mBEEF predicts that GaPt3 (space group #166) has a volume of 14 Å³ per atom. Experiment gives GaPt3 (P4/mbm) a volume of 14.76 Å³/atom (diffraction).
DFT (r2SCAN) gives wurtzite manganese monotelluride (remark: not the ground state; without LO-TO splitting) a highest Γ-point phonon frequency of 184 cm-1. Experiment gives MnTe (F-43m) a highest zone-centre phonon of 190 cm⁻¹ (film, 17 K, Raman scattering).
DFT (PBEsol) predicts that AlMg2LiO4 (space group #121) (remark: doubtful) has a direction-averaged hole mass m_h (harmonic mean) of 3.552 mₑ.
PET-OMAD-S+D3(BJ) (machine-learned potential) predicts that carbon diselenide (space group #64) (remark: doubtful: it relaxed to a cell whose proportions differ from the given one's by over 8%; without LO-TO splitting) has a highest Γ-point phonon frequency of 1287 cm-1.
DFT (r2SCAN) gives NaYSeTe (space group I212121) (-0.8% biaxial strain in the (001) plane) a distance from Te to its farthest first-shell neighbor of 3.125 Å and an out-of-plane strain normal to (001) of 2.516 %.
hybrid DFT (HSE06) gives Pb6S2TeSe3 (space group #38) a formation energy of -0.5 eV atom⁻¹.
DFT (r2SCAN) predicts that PtPdScY (space group #38) has an electron-phonon resistivity at 300 K of 21 μΩ·cm.
DFT (r2SCAN) predicts that ordered Hf1.5Zr0.5N (space group #38) (using the ZrTi3N2 cell parameters) has a N(E) within ~0.2 eV of E_F of 0.390 states/eV per atom.
DFT (PBEsol) gives Zr2ScAl (space group #99) a minimum optical phonon frequency ω_min at the Γ point (imaginary modes negative) of 102.4 cm-1, a basal-plane resistivity due to electron-phonon scattering at 300 K of 42.63 μΩ·cm, a c-axis ρ_e-ph at 300 K of 93.26 μΩ·cm, an electron-phonon mass enhancement parameter λ of 0.670 and an electron mean free path at 300 K of 2.620 nm.
rVV10 gives Ga2Mg2S2Se3 (space group #164) (remark: doubtful: the gap is so narrow that the bands may be inverted) an electron effective mass of 0.11 mₑ.
PET-OMAD-S (machine-learned potential) predicts that InZnScLu (space group #139) has a volume of 21 Å³ per atom.
DFT (r2SCAN) predicts that AlBN2 (space group #31) (at p = 8 GPa) has a distance from N to its farthest first-shell neighbor of 1.856 Å and a change in cell volume of -2.874 %.